Simulation summary

Pt2Mo-type VNi2 | PET-OMat-S (machine-learned potential) | average volume per atom 11 Å^3/atom [measured: volume 11.57 Å³/atom (diffraction)]
orthorhombic CoNi2Ru (Cmmm, No. 65) | MACE-MPA-0 (machine-learned potential) | average volume per atom 12 Å^3/atom
tetragonal Cd3STe2 (I-4m2, No. 119), +2% equibiaxial strain in (100) | Stillinger-Weber (force field) | average volume per atom 31 Å^3/atom
B31 NiSi | PET-OMat-S (machine-learned potential) | average volume per atom 12 Å^3/atom [measured: volume 12.15 Å³/atom (diffraction)]
tetragonal Gd2SiMoO8 (I-4, No. 82) | CHGNet 0.3.0 (machine-learned potential) | average volume per atom 12 Å^3/atom
cubic CsPbF3 (Pm-3m, No. 221), +0.75% equibiaxial strain in (001) | DFT-PBE | average volume per atom 24 Å^3/atom [measured: unstrained CsPbF3 (Pm-3m): volume 21.77 Å³/atom (diffraction)]
trigonal ScAl2N3 (P3m1, No. 156), +1% equibiaxial strain in (0001) | DFT-PBE | average volume per atom 12 Å^3/atom
cubic Ag2O, -0.8% equibiaxial strain in (110) | DFT-PBEsol | average volume per atom 17 Å^3/atom [measured: unstrained Ag2O (Pn-3m): volume 17.50 Å³/atom (diffraction)]
cubic Sc3BBi (Pm-3m, No. 221) | DFT-PBEsol | average volume per atom 20 Å^3/atom
tetragonal Ag2Li4BiSb (P4/nmm, No. 129), under uniaxial strain of +0.5% in the [100] direction | DFT (LDA) | average volume per atom 17 Å^3/atom
orthorhombic WTiO4 (Pmn2_1, No. 31) | DFT-PBEsol | average volume per atom 11 Å^3/atom
KNaO (F-43m), at 20 GPa | PBE+D3(BJ) | average volume per atom 14 Å^3/atom
rhombohedral LaBiAl2O6 (R32, No. 155) | RPBE | average volume per atom 11 Å^3/atom
monoclinic Mn2PtCdSb2 (Pm, No. 6) | DFT-PBEsol | average volume per atom 21 Å^3/atom
2H-WSe2, -1.6% equibiaxial strain in (0001) | PBE+D3(BJ) | average volume per atom 19 Å^3/atom [measured: unstrained WSe2 (P63/mmc): volume 20.26 Å³/atom (diffraction)]
orthorhombic RuPdGe2 (Pmn2_1, No. 31) | RPBE | average volume per atom 16 Å^3/atom
tetragonal Lu2MgSnO6 (P4/mmm, No. 123) | DFT-PBEsol | average volume per atom 12 Å^3/atom
PdNi7Ge4Si4 (Pm) | MACE-MPA-0 (machine-learned potential) | average volume per atom 13 Å^3/atom
Ga2Al3As5 (R3m), -3% biaxial strain in the (10-10) plane | DFT-PBE | average volume per atom 23 Å^3/atom
tetragonal LuIn2Al (P4/mmm, No. 123) | DFT-PBEsol | average volume per atom 21 Å^3/atom
monoclinic Hg4SSe3 (Pm, No. 6) | Stillinger-Weber (force field) | average volume per atom 27 Å^3/atom
4H-SiC (P6_3mc, No. 186), +1.6% equibiaxial strain in (11-20) | PET-OMAD-S (machine-learned potential) | average volume per atom 11 Å^3/atom [measured: unstrained SiC (24-layer polytype, R3m): volume 10.37 Å³/atom (diffraction)]
L10 AuCu (P4/mmm, No. 123), at a pressure of 6 GPa | WC | average volume per atom 14 Å^3/atom [measured: AuCu (P4/mmm) at ambient pressure: volume 14.39 Å³/atom (diffraction)]
orthorhombic Ga2AlSb3 (Imm2, No. 44), +2.4% equibiaxial strain in (001) | PET-MAD-S 1.6 (machine-learned potential) | average volume per atom 30 Å^3/atom
Sn3Ge3N8 (Pm), +0.75% biaxial strain in the (001) plane | DFT-PBEsol | average volume per atom 14 Å^3/atom
orthorhombic Fe9PtSn2 (Cmmm, No. 65), under uniaxial strain of +3.6% in the [100] direction | MACE-MPA-0 (machine-learned potential) | average volume per atom 14 Å^3/atom
tetragonal Ba2HgCuO4 (P4/mmm, No. 123), +1.6% equibiaxial strain in (100) | PET-OMat-S (machine-learned potential) | average volume per atom 19 Å^3/atom
hexagonal NbVN2 (P-6, No. 174), -3% equibiaxial strain in (0001) | PET-OMat-S (machine-learned potential) | average volume per atom 9 Å^3/atom
tetragonal PbTiO3 (P4mm) | DFT-PBEsol | average volume per atom 13 Å^3/atom [measured: volume 12.67 Å³/atom (158 K, diffraction)]
rhombohedral Ge5Si9 (R3m, No. 160), under uniaxial strain of -0.75% in the [0001] direction | GFN1-xTB (tight binding) | average volume per atom 23 Å^3/atom
hexagonal Nb3Co3Ge2Si (P-62m, No. 189), -2% equibiaxial strain in (10-10) | DFT-PBEsol | average volume per atom 13 Å^3/atom
MnGeCl6 (R3) | DFT (LDA) | average volume per atom 22 Å^3/atom